When TaTiRu<sub>4</sub>Rh<sub>2</sub> in P4/mmm is calculated with DFT-PBEsol, the atomic volume is 14 A^3/atom.
We ran SOGGA on aluminium monoselenide (AlSe) in Fm-3m and found that its atomic volume is 19 A^3/atom.
When Si<sub>5</sub>C in P3m1 is calculated with GFN1-xTB (tight binding), the atomic volume is 18 A^3/atom.
When aluminium monotelluride (AlTe) in Fm-3m is calculated with PBEsol+D3(BJ), the atomic volume is 23 A^3/atom.
When TlZnInI<sub>2</sub>Br<sub>4</sub> in C2 is calculated with DFT (LDA), the atomic volume is 32 A^3/atom.
We ran DFT-HSE06 on YRu<sub>2</sub>P<sub>2</sub> in I4/mmm and found that its atomic volume is 15 A^3/atom.
We ran DFT-PBEsol on PtNi<sub>3</sub>O<sub>6</sub> in R3 (+1% (0001) biaxial strain) and found that its atomic volume is 10 A^3/atom.
When HfInZn in P4/nmm is calculated with revTPSS, the atomic volume is 20 A^3/atom.
We ran DFT-r2SCAN on Cs<sub>3</sub>NaMoWO<sub>8</sub> in P3m1 (-1% (0001) biaxial strain) and found that its atomic volume is 20 A^3/atom.
Experimentally, InCuO2 (R-3m) has a volume of 13.60 Å³/atom (diffraction). When 3R-InCuO<sub>2</sub> is calculated with DFT-PBEsol, the atomic volume is 14 A^3/atom.
When Li<sub>2</sub>TiN<sub>2</sub> in P-3m1 is calculated with DFT (LDA), the atomic volume is 8 A^3/atom.
When SnSi7 in P3m1 (-1.6% uniaxial strain along [1-100]) is calculated with GFN1-xTB (tight binding), the atomic volume is 23 A^3/atom.
We ran SG4 on Ag<sub>5</sub>Pd in P-62m and found that its atomic volume is 16 A^3/atom.
When FeCuAl in P4/nmm is calculated with SevenNet-0 (machine-learned potential), the atomic volume is 12 A^3/atom.
When Ba<sub>3</sub>Pd<sub>3</sub>Zn<sub>3</sub>GaSi<sub>2</sub> in Cm is calculated with PET-OMAD-S (machine-learned potential), the atomic volume is 23 A^3/atom.
When BaAgGa<sub>3</sub> in I4mm is calculated with DFT-PBEsol, the atomic volume is 22 A^3/atom.
We ran DFT-PBEsol on Zr<sub>2</sub>CSn MAX phase and found that its atomic volume is 18 A^3/atom.
In experiments on unstrained NaGaO2 (Pna21), the volume is 13.12 Å³/atom (diffraction). We ran DFT-HSE06 on sodium metagallate (NaGaO<sub>2</sub>) in R-3m (+2% (0001) biaxial strain) and found that its atomic volume is 11 A^3/atom.
We ran LC-ωPBE+SOC on LaYO<sub>4</sub> in Cm and found that its atomic volume is 14 A^3/atom.
We ran DFT-HSE06 on HfNiBi in F-43m (+1.5% (110) biaxial strain) and found that its atomic volume is 20 A^3/atom.
We ran DFT-PBEsol on tantalum monophosphide (TaP) in Pnma and found that its atomic volume is 16 A^3/atom.
We ran DFT-PBEsol on Sr<sub>2</sub>HfPtO<sub>6</sub> in C2/m and found that its atomic volume is 13 A^3/atom.
When Ca4Co in Pm-3m is calculated with r2SCAN-L, the atomic volume is 33 A^3/atom.
We ran DFT-PBEsol on strontium aluminum niobate (Sr<sub>2</sub>AlNbO<sub>6</sub>) in I4/m and found that its atomic volume is 12 A^3/atom.
When CaMgPd<sub>2</sub>Ga<sub>2</sub> in P-3m1 is calculated with PET-OMAD-S (machine-learned potential), the atomic volume is 19 A^3/atom.
We ran DFT-HSE06 on Cu<sub>2</sub>HgSiSe<sub>4</sub> in I-42m and found that its atomic volume is 23 A^3/atom.
When Ba<sub>2</sub>GaSi in Amm2 is calculated with DFT-PBEsol (remark: doubtful: two programs disagree under PBEsol), the atomic volume is 32 A^3/atom.
We ran HSE12s on LaPt<sub>3</sub>Al<sub>2</sub> in P6/mmm and found that its atomic volume is 18 A^3/atom.
When K<sub>2</sub>YBiS<sub>4</sub> in P2/m (under uniaxial strain of +0.75% in the [100] direction) is calculated with DFT-HSE06, the atomic volume is 27 A^3/atom.
Experimentally, YNbO4 (C2/c) has a volume of 12.36 Å³/atom (diffraction). When yttrium orthoniobate (YNbO<sub>4</sub>) in F-43m is calculated with BEEF-vdW, the atomic volume is 33 A^3/atom.
We ran WC on HfCoGa<sub>5</sub> in P4/mmm and found that its atomic volume is 16 A^3/atom.
In the lab, GeTe (Fm-3m) shows a volume of 27.16 Å³/atom (diffraction). When germanium(II) telluride (GeTe) in Pnma is calculated with r2SCAN+rVV10, the atomic volume is 27 A^3/atom.